Computed values

Task: estimate the rVV10 result for GeBiGaTe$_4$ (space group C2/m).
Answer: ΔE$_f$ -0.13 eV/atom

Q: What does TM give for Pb substituting for V in ZrTi3V2C6 (space group C2/m) (1 in 6) (remark: doubtful: it includes the strain energy of another functional's geometry)?
A: The substitution energy E$_{sub}$ is 7.77 eV.

Task: estimate the r2SCAN+SOC result for a neutral Ta vacancy (3-fold site) in Hf2Ta2C3 (space group R3m) (28-atom cell) (remark: doubtful: the average over energy may be far from the value at the Fermi level itself, and can even change the other way).
Answer: density of states within about 0.4 eV of the Fermi energy 0.349 states/eV per atom

Task: estimate the HSE06 result for Sr$_4$GaBi (space group C2/c) (remark: doubtful: it includes the strain energy of another functional's geometry).
Answer: ΔE$_f$ -0.55 eV/atom

Task: estimate the HSE06 result for a Fe dopant on a Zn site ($\mathrm{Fe_{Zn}}$) in defect chalcopyrite ZnAl$_2$Te$_4$ (1 in 5).
Answer: a-axis length 6.052 Å, c 11.85 Å, mean distance between the dopant and its 4 nearest neighbours 2.689 Å and relative variation of the volume per atom 0.324 %

Q: What does PBEsol give for an O dopant on a N site ($\mathrm{O_{N}}$) in Ca$_2$RhPdN (space group P4/mmm) (1 in 6)?
A: The substitution energy E$_{sub}$ is -2.27 eV.

Q: What does PBEsol give for a Si dopant on a Ti site ($\mathrm{Si_{Ti}}$) in C11b Ti$_2$Pd (1 in 18)?
A: The density of states within about 0.4 eV of the Fermi energy is 0.792 states/eV per atom.

Task: estimate the HSE06 result for CrIr6Ti (space group P-6m2, #187) (remark: doubtful: a missing or small moment may come from starting with too little spin, or none).
Answer: density of states within about 0.4 eV of the Fermi energy 0.401 states/eV per atom

Q: What does PBEsol give for a Li dopant on a Ga site ($\mathrm{Li_{Ga}}$) (11-fold site) in TiIrGa$_5$ (space group P4/mmm) (1 in 20)?
A: The density of states within about 0.4 eV of the Fermi energy is 0.384 states/eV per atom.

Q: What does PBEsol give for HfZrN2 (space group P-6m2) (remark: doubtful)?
A: The average Fermi velocity is 4.799 10⁵ m/s.

Q: What does PBEsol give for Ti$_2$NbGe$_2$ (space group P4/mbm)?
A: The ΔE$_f$ is -0.70 eV/atom.

Q: What does r2SCAN give for Cs$_2$LuAgF$_6$ (space group Fm$\bar{3}$m)?
A: The mean atomic volume is 19.2 Å³ per atom.

Task: estimate the PBEsol result for the GeSiO$_4$(0 0 1) surface (space group P$\bar{4}$2$_1$m) (16.7 Å film).
Answer: ionization energy 6.34 eV

Q: What does WC give for Br substituting for Cl (1-fold site) in H4Pb2CuO4Cl2 (space group P4mm) (1 in 4)?
A: The cell spin magnetic moment is 2 μB and the maximum atom-resolved spin moment is 0.579 μB.

Task: estimate the TM result for a neutral O self-interstitial ($\mathrm{O_{i}}$) in Sc$_6$NbO$_{12}$ (space group R$\bar{3}$) (38-atom cell).
Answer: density of states within about 0.4 eV of the Fermi energy 0.433 states/eV per atom

Q: What does HSE06 give for the Sc$_2$PAs(11$\bar{2}$0) surface (space group R$\bar{3}$m) (3.8 Å film)?
A: The calculated E$_{gap}$ is 1.49 eV.

Task: estimate the PET-MAD-S 1.6 (machine-learned potential) result for Sc5SiSe2S2 (space group C2/m).
Answer: mean atomic volume 19.4 Å³ per atom

Q: What does PBEsol give for Zn$_2$InAsN$_4$ (space group Pmn2$_1$)?
A: The Debye temperature (elastic) is 496.0 K.

Q: What does PBEsol give for a (100) film of VPd2 (about 12 Å thick, with Pt for the outermost Pd)?
A: The calculated E$_{gap}$ is 0.00 eV.

Q: What does r2SCAN give for a Pb dopant on an Al site ($\mathrm{Pb_{Al}}$) in Ta$_2$AlC MAX phase (1 in 8)?
A: The a-axis length is 3.094 Å, the c is 13.99 Å, the mean distance between the dopant and its 12 nearest neighbours is 3.008 Å and the relative variation of the volume per atom is 1.542 %.

Q: What does N12 give for a neutral He interstitial in Pd9CuBi2 (space group P4/mmm) (24-atom cell)?
A: The density of states within about 0.4 eV of the Fermi energy is 0.562 states/eV per atom.

Task: estimate the r2SCAN result for 8H-SiC.
Answer: calculated maximum bandgap in the neighbourhood of the Fermi energy 2.142 eV and calculated occupied-unoccupied gap 2.142 eV
Experiment gives it a band gap of 2.86 eV (8H, indirect, exciton gap).

Task: estimate the PBEsol result for an I dopant on a Se site ($\mathrm{I_{Se}}$) in K$_2$HgGeSe$_4$ (space group I$\bar{4}$2m) (1 in 16).
Answer: substitution energy E$_{sub}$ 0.28 eV

Q: What does r2SCAN+rVV10 give for the TaRuGe(11$\bar{2}$0) surface (space group P$\bar{6}$m2) (8.5 Å film)?
A: The vacuum work function is 4.55 eV.

Task: estimate the r2SCAN+rVV10 result for the LaAuO$_3$(1 0 0) surface (space group P2$_1$/m) (7.6 Å film).
Answer: ionization energy 4.38 eV

Task: estimate the B1WC result for a Sr dopant on a Ca site ($\mathrm{Sr_{Ca}}$) in ilmenite-type CaSnO$_3$ (1 in 6).
Answer: calculated maximum bandgap in the neighbourhood of the Fermi energy 4.497 eV and calculated occupied-unoccupied gap 4.497 eV
Experiment gives undoped CaSnO3 (R-3) a band gap of 4.4 eV (powder, optical absorption).

Task: estimate the HSE06 result for a neutral Ti vacancy in Ti2W2N3 (space group I4/mmm) (35-atom cell, from the pure elements) (remark: doubtful: it includes the strain energy of another functional's geometry).
Answer: ΔE$_f$ 2.94 eV

Q: What does r2SCAN give for a N dopant on an O site ($\mathrm{N_{O}}$) in AuO (space group I4$_1$/a) (1 in 16)?
A: The a-axis length is 6.820 Å, the c is 9.856 Å, the mean distance between the dopant and its 3 nearest neighbours is 1.975 Å and the relative variation of the volume per atom is 0.341 %.

Task: estimate the PBEsol+DMFT result for a Zn dopant on a Mn site ($\mathrm{Zn_{Mn}}$) (site 2 of 3) in Mn$_4$CrO$_8$ (space group C2/m) (1 in 8) (remark: not the ground state).
Answer: maximum long-time d-shell magnetic moment in the paramagnetic phase 4.801 μB and instantaneous d-shell moment (maximum over sites) 4.821 μB

Task: estimate the PBEsol result for a Fe dopant on an Ir site ($\mathrm{Fe_{Ir}}$) in IrAl$_3$ (space group P4$_2$/mnm) (1 in 8).
Answer: substitution energy E$_{sub}$ 0.73 eV

Q: What does HSE06 give for the (110) surface of MnFe2Co (space group Pmm2) (5.7 Å film)?
A: The calculated E$_{gap}$ is 0.00 eV.

Task: estimate the LDA result for the Cu$_3$Sn(1 1 1) surface (space group Pm$\bar{3}$m) (6.6 Å film) (remark: doubtful).
Answer: density of states within about 0.2 eV of the Fermi energy 0.318 states/eV per atom